DFT (r2SCAN) gives RbRa$_4$F$_{10}$ (space group I4/mmm) a calculated band-gap energy of 0.00 eV.

hybrid DFT (HSE06) gives EuGa2As2O7 (space group R32) a calculated band-gap energy of 2.71 eV.

hybrid DFT (HSE06) gives Ti8GeSi7 (space group P-1) a calculated band-gap energy of 0.00 eV.

DFT (r2SCAN) predicts that Ca$_2$YZrAs$_4$ (space group P2/m) has a calculated band-gap energy of 0.00 eV.

r²SCAN+U+rVV10 predicts that AgFeBrCl3 (space group P1) has a calculated band-gap energy of 1.95 eV.

r²SCAN+U+rVV10 predicts that TlCaVBr$_6$ (space group C2/c) has a calculated band-gap energy of 1.06 eV.

hybrid DFT (HSE06) gives TaSiSe (space group P4/nmm) a calculated band-gap energy of 0.00 eV.

hybrid DFT (HSE06) predicts that Bi$_2$MgHfO$_6$ (space group P2$_1$/c) has a calculated band-gap energy of 4.09 eV.

r²SCAN+rVV10 predicts that C$_{10}$H$_{24}$Cl$_4$CuN$_4$S$_2$ (space group P$\bar{1}$) has a calculated band-gap energy of 1.37 eV.

r²SCAN+rVV10 gives RbVS$_3$ (space group Cmc2$_1$) a calculated band-gap energy of 0.77 eV.

hybrid DFT (HSE06) predicts that kesterite Ag$_2$ZnSnTe$_4$ has a calculated band-gap energy of 0.88 eV.

hybrid DFT (HSE06) gives C$_6$H$_{13}$N$_3$O$_2$S (space group P$\bar{1}$) a calculated band-gap energy of 5.46 eV.

hybrid DFT (HSE06) predicts that La$_4$Ti$_3$O$_{12}$ (space group R$\bar{3}$) has a calculated band-gap energy of 4.57 eV. In experiments on La4Ti3O12 (R-3), the band gap is 3.95 eV (powder, diffuse reflectance onset).

r²SCAN+rVV10 gives C12H16Br2CuN8 (space group C2/c) a calculated band-gap energy of 1.95 eV.

hybrid DFT (HSE06) gives Y$_6$AmO$_{12}$ (space group R$\bar{3}$) a calculated band-gap energy of 1.91 eV.

hybrid DFT (HSE06) predicts that Ba$_2$CaPo$_3$ (space group P$\bar{3}$m1) has a calculated band-gap energy of 1.95 eV.

hybrid DFT (HSE06) predicts that ordered CsI$_{0.6}$Br$_{0.4}$ (space group C2/m) has a calculated band-gap energy of 4.96 eV.

DFT (r2SCAN) gives Ca$_3$Ni$_4$Si$_4$ (space group I$\bar{4}$3m) a calculated band-gap energy of 0.00 eV.

hybrid DFT (HSE06) gives gallium(III) sulfide (space group P2$_1$/c) a calculated band-gap energy of 3.49 eV. As measured, Ga2S3 (Cc) has a band gap of 2.8 eV.

hybrid DFT (HSE06) gives RbCdScSe$_3$ (space group P2$_1$/m) a calculated band-gap energy of 2.67 eV.

DFT (r2SCAN) gives SrCuAl$_2$ (space group R3m) a calculated band-gap energy of 0.00 eV.

DFT (r2SCAN) gives La$_3$DyO$_6$ (space group R$\bar{3}$) (remark: 4f levels left out) a calculated band-gap energy of 4.28 eV.

r²SCAN+U gives cobalt tellurite (space group Pnma) a calculated band-gap energy of 2.84 eV.

r²SCAN+rVV10 predicts that NbNi$_2$Se$_3$ (space group P2$_1$/m) has a calculated band-gap energy of 0.00 eV.

hybrid DFT (HSE06) gives double perovskite Cs$_2$NaDyBr$_6$ (remark: 4f levels left out) a calculated band-gap energy of 5.54 eV.

hybrid DFT (HSE06) gives KRaEuWO$_6$ (space group F$\bar{4}$3m) a calculated band-gap energy of 3.19 eV.

hybrid DFT (HSE06) gives CePt$_2$Sn (space group P6$_3$/mmc) a calculated band-gap energy of 0.00 eV.

DFT (r2SCAN) gives Sc2HfPt3 (space group Immm) a calculated band-gap energy of 0.00 eV.

DFT (r2SCAN) gives Ag$_5$ZnGa (space group P4/mmm) a calculated band-gap energy of 0.00 eV.

hybrid DFT (HSE06) gives Ag$_3$(AsO$_4$)$_2$ (space group P2$_1$/c) a calculated band-gap energy of 1.79 eV.

hybrid DFT (HSE06) predicts that silver phosphate (space group C2/c) has a calculated band-gap energy of 1.77 eV.

hybrid DFT (HSE06) gives Ag$_2$Bi$_2$PdO$_6$ (space group C2/m) a calculated band-gap energy of 1.38 eV.